First-principles data

α-Bi2SeO5 in Aem2, +4.5% biaxial strain in the (001) plane; r2SCAN+rVV10; average volume per atom 17 A^3/atom [measured: unstrained Bi2SeO5 (Aem2): volume 15.91 Å³/atom (293 K, diffraction)]
orthorhombic CaO2 in Pna2_1, (001) in-plane biaxial strain of -1%; r2SCAN meta-GGA; energy relative to the unstrained structure 1.270 meV atom⁻¹; average in-plane stress (tensile positive) -1.654 GPa
trigonal CoIrCeO6 in P312; HSE06 hybrid DFT (remark: doubtful); calculated band gap 0.9 eV
tetragonal Sn8Cu2AuNi in I4/mmm; r2SCAN+rVV10; enthalpy of formation 0.0 eV/atom
TiP-type ZrAs in P6_3/mmc; rSCAN; mean density of states in a window of roughly ±0.2 eV centred on EF 0.319 states/eV per atom
tetragonal AlCaBa2 in P4mm; HSE06 hybrid DFT; Debye temperature derived from elastic moduli 153.2 K
Li4Hf2ZnIn5 in I4/mmm; DFT (PBEsol); mean density of states in a window of roughly ±0.4 eV centred on EF 0.367 states/eV per atom; G_VRH 34.42 GPa; Young's modulus (Voigt–Reuss–Hill average) 85.88 GPa; frequency of the highest optical mode at Γ in the computed cell 374.9 cm-1; ΔH_mix relative to Li2HfZn3 (P4/mmm) and Li2HfIn3 (P4/mmm) 3.518 meV atom⁻¹; ν (Hill average) 0.247
cubic InCu4Re in F-43m; DFT (PBEsol) (remark: without LO-TO splitting); top zone-centre optical mode 364 cm-1
Ca2MgTe2S in Immm; SevenNet-l3i5 (machine-learned potential); average volume per atom 28 A^3/atom
monoclinic ordered CdS0.75Te0.25 in Cm; HSEsol+SOC; calculated smallest direct gap 1.130 eV; harmonic mean of the directional hole effective masses 0.323 m_0; G_VRH 17.19 GPa; Young's modulus (Voigt–Reuss–Hill average) 46.89 GPa; ν (Hill average) 0.364; speed of sound (longitudinal, polycrystalline) 3.916 km/s
CaB2GeO6 in R-3; B3LYP; average volume per atom 10 A^3/atom
Pd2AgSn2 in P3m1; DFT-LDA; calculated band gap 0.0 eV
TiMo7 in P4/mmm, -2% biaxial strain in the (001) plane; HISS (remark: doubtful: the k-mesh, or the interpolation on it, may be too coarse); mean density of states in a window of roughly ±0.2 eV centred on EF 0.414 states/eV per atom
Ba2CN2BrI in Cm, at 3 GPa; MACE-MPA-0+D3(BJ) (machine-learned potential) (remark: doubtful: it relaxed to a cell whose proportions differ from the given one's by over 8%); average volume per atom 26 A^3/atom
tetragonal Ga2Ti2La in I4/mmm; rVV10; mean density of states in a window of roughly ±0.2 eV centred on EF 1.059 states/eV per atom; spin polarization near the Fermi level 7.40 %; maximum local spin moment 0.673 μ_B
Al3GaP2Bi2 in C2; DFT (PBEsol); speed of sound (longitudinal, polycrystalline) 4.518 km/s; S-wave velocity of the polycrystalline material 2.530 km/s; Debye temperature derived from elastic moduli 285.4 K